Calculations on HgZn3S4 [P3m1] with HSE06@PBE yield a computed smallest direct gap of 1.923 eV. Calculations on a (100)-oriented surface of Al2GaP3 [I-4m2] (7.7 Å thin film) with HSE06@PBE yield a computed smallest direct gap of 2.538 eV. Calculations on a (11-20)-oriented surface of Cs2FI [R-3m] (7.2 Å thin film) with GGA-PBE yield a computed smallest direct gap of 3.261 eV. With LDA, we obtain for a sheet of beta-GaSe [P63/mmc] (1 layer) a computed smallest direct gap of 1.997 eV. As measured, bulk GaSe (P63/mmc) has a smallest direct gap of 1.97 eV (powder, diffuse reflectance). Calculations on a (010)-oriented surface of SnBaS2 [P21/c] (12.0 Å thin film) with HSE06@PBE yield a computed smallest direct gap of 2.508 eV. As measured, bulk SnBaS2 (monoclinic, P21/c) has a band gap of 2.4 eV. Calculations on ordered PbS0.5Se0.5 [R-3m] with WC yield a computed smallest direct gap of 0.264 eV. When PbS0.5Se0.5 (alloy, Fm-3m) is measured, the band gap is 0.33 eV (300 K). Calculations on a (110)-oriented surface of antifluorite sodium telluride (7.8 Å thin film) with HSE06@PBE yield a computed smallest direct gap of 2.733 eV. With LDA, we obtain for the (100) surface of YSc2InN4 [I4/mmm] (4.6 Å film) a computed smallest direct gap of 1.166 eV. With GGA-PBEsol, we obtain for the (110) surface of Ge [Ia-3] (4.9 Å film, hydrogen-capped) a computed smallest direct gap of 1.492 eV. Calculations on a sheet of InGaSe2 [P-3m1] (3 layers) with LDA yield a computed smallest direct gap of 0.914 eV. With HSEsol, we obtain for BiCoTi [F-43m] a computed smallest direct gap of 2.162 eV. Calculations on FeTeSe [Pmn21] with GGA-PBEsol (remark: doubtful: the gap is so narrow that the bands may be crossed or inverted) yield a computed smallest direct gap of 0.513 eV. With HSE06@PBE, we obtain for SiGeO4 [Cmmm] a computed smallest direct gap of 4.627 eV. With HSE06@PBE, we obtain for zirconium germanate [Cmmm] a computed smallest direct gap of 3.229 eV. Calculations on a free-standing 2D crystal of MoSSe [Cm] (thickness of 4 layers) with HSE06@PBE yield a computed smallest direct gap of 1.990 eV. With HSE06@PBE, we obtain for the (100) surface of InGa2N3 [Cmc21] (5.0 Å film) a computed smallest direct gap of 2.221 eV. Calculations on a free-standing 2D crystal of ordered Mg0.5Zn0.5Br2 [P2/m] (1-layer-thick film) with PBE+D4 yield a computed smallest direct gap of 3.607 eV. Calculations on a free-standing 2D crystal of gallium(II) sulfide [R-3m] (thickness of 2 layers) with PBE+D3 yield a computed smallest direct gap of 2.210 eV. When GaS (3-layer polytype, R-3m) is measured, the band gap is 2.55 eV (film, room-temperature photoluminescence). With r²SCAN, we obtain for α-GeTe [R3m] a computed smallest direct gap of 0.814 eV. With HSE06@PBE, we obtain for a (110)-oriented surface of zinc-blende indium phosphide [F-43m] (16.8 Å thin film) a computed smallest direct gap of 1.468 eV. In experiments on bulk InP (cubic, F-43m), the band gap is 1.34 eV (293 K). Calculations on a (001) film of MgS (about 10 Å thick, with Ca for the outermost Mg) with r²SCAN yield a computed smallest direct gap of 3.099 eV. Calculations on a free-standing 2D crystal of ordered BiSbS1.5Te1.5 [C2/m] (thickness of 2 layers) with HSE06@PBE yield a computed smallest direct gap of 0.910 eV. Calculations on a (11-20)-oriented surface of ordered AlP0.5Sb0.5 [P3m1] (14.3 Å thin film) with GGA-PBEsol yield a computed smallest direct gap of 0.933 eV. With HSEsol, we obtain for a (11-20) slab of ordered Sc0.5In0.5N (~7 Å thick, outermost Sc replaced by Y) a computed smallest direct gap of 2.110 eV.